Within DFT-r2SCAN, NiAsS (P213) is found to have a volume of 15.2 Å³/atom. When it is measured, the volume is 15.34 Å³/atom (diffraction).

AgZn2BS4 (I-4) was studied in DFT-r2SCAN, where its volume equals 18.0 Å³/atom.

Within DFT-r2SCAN, the lithium strontium silver nitride LiSr2AgN2 (P4_2/mnm) is found to have a volume of 18.7 Å³/atom.

Within DFT-r2SCAN, zircon ThGeO4 is found to have a volume of 14.4 Å³/atom. Measurements on it find a volume of 14.24 Å³/atom (diffraction).

the Ca-Ni-Pb compound Ca5Ni2Pb (I4/mcm) (spin-unpolarized) was studied in DFT-r2SCAN, where its volume equals 27.4 Å³/atom.

the thallium gold selenide TlAuSe2 (Pmmm) was studied in DFT-r2SCAN, where its volume equals 28.7 Å³/atom.

CaOs2B2 (Fdd2) was studied in DFT-r2SCAN, where its volume equals 14.6 Å³/atom.

Within r2SCAN+rVV10, BaFe2AsTe2 (Cmcm) is found to have a volume of 27.7 Å³/atom.